formula  symmetry  case  method  volume per atom [A^3/atom]  experiment
cubic In2BaO4  #227  at 3 GPa  PBEsol  16  In2BaO4 (P21/c) at ambient pressure: volume 14.68 Å³/atom (diffraction)